ordered Sn0.75Ge0.25O2 (Pmmm, no. 47) | PBEsol | calculated largest Eg near the Fermi energy: 0.713 eV | calculated energy separation between the highest filled and lowest empty states: 0.713 eV
HfWO4 (Pmn2_1, no. 31), (100) facet, 4.5 Å thick layer | r2SCAN | IP: 2.6 eV
rock-salt ScN (Fm-3m, no. 225) | r²SCAN+rVV10 | average volume per atom: 11 Å3/atom; vs experimental value: volume 10.94 Å³/atom (diffraction)
ordered TaAs0.5P0.5 (P-6m2, no. 187), (11-20) facet, 10.0 Å thick layer | r²SCAN+SOC | DOS near EF (about ±0.2 eV): 0.460 states/eV per atom
rock-salt InN, (001) facet, 16.3 Å thick layer | PBEsol | calculated band gap: 0.0 eV; vs experimental value: InN (phase not stated): band gap 0.7 eV (298 K, low doping, approximate)
Mg2ZnCl6, 2D form | HSE06 | EA: 2.5 eV
NiPdMn2 (I4/mmm, no. 139) | PET-OMat-S (machine-learned potential) (remark: not the ground state) | formation energy per atom: -0.1 eV atom⁻¹
LaSc2RuO6 (R3, no. 146), Sn-for-Ru substitution, 1 of 4 replaced | PBEsol | total magnetic moment per cell: 2 μ_B | maximum spin magnetic moment on a single atom: 0.403 μ_B
MgCdAsCl (P3m1, no. 156), (11-20) facet, 6.6 Å thick layer | PBEsol | IP: 5.1 eV
Mg2Hg2ZnTe5 (Cm), neutral Mg interstitial, 30-atom cell | RPBE | calculated largest Eg near the Fermi energy: 0.915 eV | calculated energy separation between the highest filled and lowest empty states: 0.915 eV
Sr2NCl (R-3m), neutral Cl vacancy, under +1% of biaxial strain in the (0001) plane, 28-atom cell, from the pure elements | PBEsol | E_f: 4.5 eV
rutile MgF2 (P42/mnm) | PET-MAD-S 1.6+D3(BJ) (machine-learned potential) | average volume per atom: 11 Å3/atom; vs experimental value: volume 10.73 Å³/atom (diffraction)
LiHg3 (P6_3/mmc, no. 194), (0001) facet, 7.2 Å thick layer | r2SCAN | vacuum work function: 3.9 eV
LuH2 (I4/mmm, no. 139), neutral H interstitial, (001)-oriented, in-plane biaxial strain of -2%, supercell size 24 atoms | LAK | DOS near EF (about ±0.4 eV): 0.156 states/eV per atom
Pd2BiSb (P-6m2, no. 187) | PBE | a: 4.215 Å | c-axis length: 5.778 Å | crystallographic density Dx: 10.15 g cm⁻³ | mean NN distance: 2.815 Å | shortest interatomic distance: 2.800 Å
ordered MoSe1.25S0.75 (Cm, no. 8), 2D form, thickness 1 layer | LDA (remark: doubtful) | IP: 5.9 eV